Within r²SCAN, ScGe2SbTe5 in P3m1 is found to have a calculated smallest direct gap of 0.424 eV. HfSiO<sub>4</sub> in F-43m, #216 was studied in PBE, where its calculated smallest direct gap equals 4.712 eV. PbO in Pmn2<sub>1</sub>, #31 (-0.8% (010) biaxial strain) was studied in LDA, where its calculated smallest direct gap equals 1.696 eV. Experimentally, unstrained PbO (P4/nmm) has a smallest direct gap of 2.84 eV (300 K, optical absorption). Within PBEsol, Sr<sub>3</sub>MgO<sub>4</sub> in P4/mmm, #123 (in the unit cell of Ca<sub>3</sub>MgO<sub>4</sub>) is found to have a calculated smallest direct gap of 2.562 eV. Within GW (G₀W₀@PBE), hexagonal LiO is found to have a calculated smallest direct gap of 5.326 eV. In the lab, it shows an optical gap of 3.0 eV (powder, 295 K, UV/Vis diffuse reflectance). Within PBE, MgZnO2 in Cmmm is found to have a calculated smallest direct gap of 2.022 eV. In the lab, MgZnO2 (alloy, P63mc) shows a band gap of 4.5 eV (film). willemite-II Si<sub>3</sub>N<sub>4</sub> in I-43d, #220 was studied in PBEsol, where its calculated smallest direct gap equals 4.129 eV. As measured, Si3N4 (γ, spinel, Fd-3m) has a band gap of 5.05 eV. chalcopyrite ZnSiAs<sub>2</sub> was studied in HSE06@PBE, where its calculated smallest direct gap equals 1.755 eV. In experiments on ZnSiAs2 (I-42d), the smallest direct gap is 2.12 eV (chalcopyrite, 300 K, A transition, pseudodirect material). In3Ga4AlAs8 in Pm (+2% biaxial strain in the (001) plane) was studied in PBE0, where its calculated smallest direct gap equals 1.119 eV. InGa2AlP4 in Pm (+0.5% biaxial strain in the (010) plane) was studied in HSE06@PBE, where its calculated smallest direct gap equals 1.785 eV. SrCaAsI in Pmm2 (on the lattice of SrCaPI) was studied in HSE06+D3(BJ)+SOC, where its calculated smallest direct gap equals 1.738 eV. LiBiO<sub>3</sub> in R-3, #148 was studied in PBEsol, where its calculated smallest direct gap equals 1.468 eV. Experiment gives LiBiO3 (Pccn) an optical gap of 1.8 eV (diffuse reflectance). Ca<sub>4</sub>GeBr<sub>4</sub> in P-43m, #215 was studied in PBE0, where its calculated smallest direct gap equals 1.622 eV. Within PBE, rock salt KF is found to have a calculated smallest direct gap of 5.962 eV. Measurements on it find a band gap of 10.8 eV. SnGeSSe in Pm was studied in GLLB-SC, where its calculated smallest direct gap equals 1.478 eV. ordered Ge<sub>0.5</sub>Si<sub>0.5</sub>O<sub>2</sub> in Cmmm, #65 (+2.4% [001] uniaxial strain) was studied in HSE06@PBE, where its calculated smallest direct gap equals 4.773 eV.